crystal; symmetry; case; method; remark; result; experimental value
Cr3Si-type Nb3Rh; -; -; LAK; -; volume 17.8 Å³ per atom; volume 16.73 Å³/atom (diffraction)
tetragonal Sc6IrRh3Sn2; #107; -; DFT-r2SCAN; -; "density of states within about 0.4 eV of the Fermi level 0.459 states/eV per atom; energy of mixing from Sc3Ir2Sn and Sc3Rh2Sn in the P4/mmm structure -2.892 meV/atom"; -
TaCu2Co3Al3; Amm2; -; mBEEF; -; density of states within about 0.4 eV of the Fermi level 0.565 states/eV per atom; -
monoclinic ZrTa5C6; #10; neutral C vacancy (V_{C}) (site 3 of 4), 24-atom supercell, referenced to the pure elements; DFT-PBEsol; -; defect formation energy 0.65 eV; -
TiNb4Mo5; P4/mmm; (110) surface, 6.8 Å film; DFT-PBEsol; doubtful; density of states within about 0.2 eV of the Fermi level 1.075 states/eV per atom; -
trigonal CaBiSbO6; #149; -; SCAN; -; mean electron mass 0.43 electron masses; -
tetragonal Na2RaSnSe4; #121; -; PET-MAD-S 1.6 (machine-learned potential); -; "elastic constant C44 10.03 GPa; highest zone-centre vibration of the computed cell 225.2 cm⁻¹; Poisson's ratio (Hill average) 0.331; longitudinal speed of sound in a polycrystal 2.909 km/s; transverse speed of sound in a polycrystal 1.461 km/s; elastic Debye temperature 154.4 K"; -
tetragonal Y2Pt4Ge3Si; #115; neutral interstitial Ge (Ge_{i}), 30-atom supercell, referenced to the pure elements; DFT-HSE06; doubtful: it includes the strain energy of another functional's geometry; defect formation energy 2.17 eV; -
monoclinic La6NO5 (010); #12; film thickness 5.4 Å; DFT-HSE06; doubtful: it includes the strain energy of another functional's geometry; surface energy 1.27 J/m²; -
TiCu4; Pnma; (100) surface, 8.9 Å film; DFT-HSE06; doubtful: it includes the strain energy of another functional's geometry; surface energy 1.82 J/m²; -
monoclinic MgPd7Sb2As2; #12; As-site Pb (Pb_{As}), sublattice concentration 1/8; HSE03; -; density of states within about 0.4 eV of the Fermi level 0.380 states/eV per atom; -
trigonal TiSn2S6; #162; -; LAK; doubtful: it includes the strain energy of another functional's geometry; energy of formation -0.77 eV per atom; -
rhombohedral KZn2BO3Br2; #155; O-site As (As_{O}), sublattice concentration 1/12; DFT-PBEsol; -; substitution energy 5.81 eV; -
SrZnGa; P63/mmc; (11-20) surface, 4.5 Å film; DFT-r2SCAN; -; "mean distance to the nearest neighbour 2.707 Å; distance between the film's outermost nuclei 2.373 Å; shortest distance between two atoms 2.413 Å"; -
Y3O4Br; Cmcm; I substituting for Br, 16.7% I; CAM-B3LYP; -; "calculated widest gap near the Fermi level 8.678 eV; calculated gap between filled and empty levels 8.678 eV"; -
monoclinic Ca2Pt2In (010); #15; film thickness 11.3 Å; r2SCAN+SOC; -; density of states within about 0.2 eV of the Fermi level 0.435 states/eV per atom; -
trigonal In2CuAu3Sn3 (11-20); #156; film thickness 9.2 Å; DFT-HSE06; doubtful: it includes the strain energy of another functional's geometry; surface energy 0.54 J/m²; -
tetragonal TiTe; #129; neutral Te vacancy (V_{Te}), 32-atom simulation cell, Ti-rich chemical potentials; DFT-r2SCAN; doubtful: it includes the strain energy of another functional's geometry; defect formation energy 1.01 eV; -
tetragonal ZrMnFeP2; #119; neutral Mn vacancy (V_{Mn}), 25-atom supercell; DFT-PBEsol; -; "mean outward shift of the defect site's first shell of neighbours -0.117 Å; largest shift of a host atom 0.117 Å"; -
rhombohedral Sc3Zr2N4; #166; -; SevenNet-l3i5 (machine-learned potential); -; volume 13.5 Å³ per atom; -
cubic TaNbW2 (110); #225; film thickness 6.8 Å; HISS; doubtful: it includes the strain energy of another functional's geometry; surface energy 3.43 J/m²; -
MgZn5S3Te3; P3m1; P substituting for S (next to 4 Zn), 1 in 9; DFT (LDA); doubtful: it includes the strain energy of another functional's geometry; substitution energy 1.89 eV; -
orthorhombic Nb2VW9; #71; -; r2SCAN+SOC; -; energy of mixing from VW3 and NbW3 in the Fm-3m structure 9.024 meV/atom; -
Ca2MgAu3Al4; P-4m2; neutral H interstitial, 30-atom cell, from the pure elements; DFT-r2SCAN; -; defect formation energy -0.23 eV; -
tetragonal V2WRh (110); #123; film thickness 4.3 Å; HISS+SOC; -; calculated band gap 0.00 eV; -
tetragonal Ba8Mg (100); #139; film thickness 14.2 Å; DFT-PBEsol; -; surface energy 0.35 J/m²; -
tetragonal Zr3TiAu4In8; #139; -; DFT-PBEsol; -; volume 19.7 Å³ per atom; -
cubic Ba2ZrTiO6; #225; Ti-site In (In_{Ti}), sublattice concentration 1/4; DFT-PBEsol; doubtful; "net spin moment of the cell 0.339 μB; largest spin moment on one atom 0.023 μB"; -
trigonal RuCo2Ag (11-20); #156; film thickness 6.6 Å; r2SCAN+rVV10; -; "density of states within about 0.2 eV of the Fermi level 0.863 states/eV per atom; spin polarisation near the Fermi level -31.24 %; largest spin moment on one atom 2.144 μB"; -
orthorhombic LaPd5; #65; -; DFT-PBEsol; -; volume 17.9 Å³ per atom; LaPd5 (P6/mmm): volume 17.97 Å³/atom (diffraction)
tetragonal Ir6InAl; #123; neutral Ir-on-Al antisite defect (Ir_{Al}), 32-atom supercell; DFT-HSE06; -; density of states within about 0.4 eV of the Fermi level 0.640 states/eV per atom; -
orthorhombic Nb13Rh3; #38; Rh-site Pd (Pd_{Rh}) (next to 11 Nb and 3 Rh), sublattice concentration 1/6; DFT-HSE06; -; density of states within about 0.4 eV of the Fermi level 0.652 states/eV per atom; -